Simulation summary

Calculations on Cd4Se5Sn (I-4) with MACE-MPA-0 (machine-learned potential) (remark: without LO-TO splitting) yield a highest-frequency Γ mode without LO–TO splitting of 159 1/cm.
Calculations on InNY3 (Pm-3m) (at the lattice parameters of Y3TiN) with PBEsol yield a calculated electronic band gap of 0.00 eV.
With PBEsol, we obtain for As2Be (P2_1/c) (at 5 GPa) a mean atomic volume of 17.9 A^3/atom.
Calculations on AlGaN2 (Cm) (biaxial ε_∥ = -2.4%, (001) plane) with r2SCAN yield a hole effective mass (harmonic mean over directions) of 0.642 m_e, an energy relative to the unstrained structure of 16.80 meV per atom and a mean biaxial stress (tension positive) of -10.33 GPa.
Calculations on InMg2MoO6 (R3) (biaxial ε_∥ = +2%, (0001) plane) with CAM-B3LYP yield a net magnetization of 0.10 Bohr magnetons per atom.
Calculations on A15 GeV3 (+1.5% [110] uniaxial strain, lateral dimensions fixed) with HSE06 yield a calculated electronic band gap of 0.00 eV. Experiment gives unstrained GeV3 (A15, Pm-3n) a band gap of 0 eV (a metal, no gap).
With GLLB-SC, we obtain for CaK2Se2 (P-3m1) (biaxial ε_∥ = +0.8%, (10-10) plane) (remark: doubtful) a hole effective mass (harmonic mean over directions) of 3.247 m_e.
Calculations on BaCs2Te2 (Ibam) with HSE06 yield a formation energy from the elements of -1.40 eV atom⁻¹.
With PET-OMAD-S (machine-learned potential), we obtain for AsIn2PS6 (Pmmm) a mean atomic volume of 23.3 A^3/atom.
Calculations on infinite-layer CuO2Sr with v2-sregTM yield an electronic density of states near the Fermi level (within about 0.2 eV) of 0.180 states/eV per atom and a mean Fermi velocity ⟨v_F⟩ of 6.701 10⁵ m/s.
Calculations on BaNa2GeSSe3 (Cm) with HSE06 yield an electron band mass of 0.46 m_e.
Calculations on As4Li2Mg2Sr3 (P-3m1) with HSE06 yield a calculated electronic band gap of 1.75 eV.
Calculations on NiRh4Sb3Sr2 (P-4m2) with mBEEF yield an electronic density of states near the Fermi level (within about 0.2 eV) of 0.639 states/eV per atom, a spin polarisation near the Fermi level of -8.09 % and a maximum local spin moment of 0.768 Bohr magnetons.
With PBEsol, we obtain for BaIrP2Rh (I-4m2) an a of 3.919 angstrom, a lattice parameter c of 12.55 angstrom, a volumetric mass density of 8.516 g/cm3 and an average nearest-neighbour interatomic distance of 2.543 angstrom.
Calculations on S2SeTeZn4 (Ama2) with PET-OMAD-S (machine-learned potential) yield a transverse elastic wave velocity in the polycrystal of 2.359 km s⁻¹ and a Debye temperature from elastic constants of 279.9 K.
With LAK, we obtain for CoNi3Pt2Si6 (P4mm) (ε_[110] = -0.5%, uniaxial) an electronic density of states near the Fermi level (within about 0.4 eV) of 0.229 states/eV per atom.
Calculations on BaLa2SnO6 (R-3) with WC yield a hole effective mass (harmonic mean over directions) of 1.159 m_e, a Voigt–Reuss–Hill shear modulus of 39.66 GPa, a Hill Young's modulus E_H of 103.7 GPa, a c11 of 196.5 GPa and a c12 of 95.88 GPa.
With LDA, we obtain for rock-salt ZrN (Fm-3m) (+1.5% shear strain between [001] and [110]) an electronic density of states near the Fermi level (within about 0.2 eV) of 0.314 states/eV per atom, a mean Fermi velocity ⟨v_F⟩ of 10.63 10⁵ m/s, an energy relative to the unstrained structure of 0.794 meV per atom and a shear stress σ_s of 1.634 GPa.
With PBEsol, we obtain for CoSi2V5 (P-4m2) (ε_[110] = +2.4%, uniaxial) an electronic density of states near the Fermi level (within about 0.2 eV) of 0.771 states/eV per atom, an energy relative to the unstrained structure of 6.548 meV per atom and a stress along the uniaxial loading direction (positive for tension) of 7.276 GPa.
With HSE06, we obtain for zinc-blende MnTe a net magnetization of 2.50 Bohr magnetons per atom.
Calculations on Mo2Te6W (C2/m) (biaxial ε_∥ = +2.4%, (001) plane) with r2SCAN+rVV10 (remark: doubtful: the average over energy may be far from the value at the Fermi level itself, and can even change the other way) yield an electronic density of states near the Fermi level (within about 0.2 eV) of 0.568 states/eV per atom.
Calculations on Mg2Pb4Se5Te (P-3m1) (biaxial ε_∥ = +1.2%, (11-20) plane) with PBEsol yield a mean atomic volume of 27.0 A^3/atom.
Calculations on HgTe (P3_221) (ε_[0001] = -3.6%, uniaxial) with HSE03 yield a calculated E_g^dir of 1.153 eV and a median optical transition energy E_med of 3.215 eV. Measurements on unstrained HgTe (F-43m) find a band gap of 0 eV (a semimetal, at an unstated temperature).
Calculations on Zn8S5Se2Te (P3m1) (+0.75% biaxial strain in the (0001) plane) with PET-OMAD-S (machine-learned potential) yield an energy relative to the unstrained structure of 1.002 meV per atom and a mean biaxial stress (tension positive) of 1.006 GPa.